Computed values

- Ag2CeAs2 [P-3m1, No. 164], under biaxial strain of -1.5% in the (10-10) plane, other dimensions fixed: PET-OMat-S+D3(BJ) (machine-learned potential) lowest optical phonon at the zone centre (negative if imaginary) 82.71 cm⁻¹
- ordered EuZr0.5Ti0.5O3 [P4/mmm, No. 123]: DFT (LDA) calculated band gap 0.0 eV
- Au3CuSn4 [C2/m, No. 12], biaxial ε_∥ = -1%, (001) plane: DFT-PBEsol density of states within about 0.2 eV of the Fermi level 0.331 states/eV per atom, energy relative to the unstrained cell 1.680 meV/atom, mean in-plane stress, positive in tension -1.169 GPa
- AgCu2Au [P3m1, No. 156]: vdW-DF-cx volume 15 Å³ per atom
- HfMoO5 [I4mm, No. 107], under 2.5 GPa: DFT-PBEsol lattice constant a 5.243 Å, lattice constant c 9.519 Å, density 4.499 g/cm³, mean distance to the nearest neighbour 1.844 Å, shortest distance from Hf to its first shell of neighbours 1.962 Å, longest distance from Hf to its first shell of neighbours 2.001 Å
- Ag3YBr6 [Fm-3m, No. 225]: MACE-MPA-0 (machine-learned potential) volume 34 Å³ per atom
- ScBa2NbO6 [P4/mmm, No. 123], biaxial ε_∥ = +0.8%, (001) plane: DFT-PBE volume 14 Å³ per atom
- ordered W0.5Mo0.5O3 [Imma, No. 74], under uniaxial strain of +1% in the [010] direction: DFT-r2SCAN volume 14 Å³ per atom
- silicon disulfide (SiS2) [P63/mmc, No. 194]: PBE+D3(BJ) density of states within about 0.2 eV of the Fermi level 0.138 states/eV per atom, energy relative to the I-42d structure 475.8 meV/atom
- vanadium diselenide (VSe2) [P-3m1, No. 164]: PBE+D3(BJ) (remark: not the ground state) bulk modulus 40 GPa; vs lab value: bulk modulus = 46.5 GPa (1T trigonal, 300 K, high-pressure powder x-ray diffraction)
- chalcopyrite copper aluminum disulfide, under uniaxial strain of +1% in the [001] direction: DFT-PBE volume 19 Å³ per atom; vs lab value: unstrained CuAlS2 (I-42d): volume = 18.57 Å³/atom (diffraction)
- TiMo2ReS8 [P3m1, No. 156], biaxial ε_∥ = +3%, (0001) plane: WC calculated band gap 0.0 eV